Simulation summary

When triclinic Mo4Se5STe2 (No. 1) is calculated with r2SCAN+D3(BJ), the hole mass (harmonic mean over directions) is 1.038 m_e.

Experimentally, SnCl2 (Pnma) has a volume of 26.49 Å³/atom (diffraction). We ran r2SCAN+rVV10 on monoclinic SnCl2 (No. 12) and found that its volume is 27.0 Å³ per atom.

When monoclinic Ca3In2As4 (No. 12) is calculated with DFT-PBEsol, the formation energy is -0.78 eV per atom.

When monoclinic LiAlS2O8 (No. 12) is calculated with DFT-r2SCAN, the electron effective mass is 0.57 electron masses.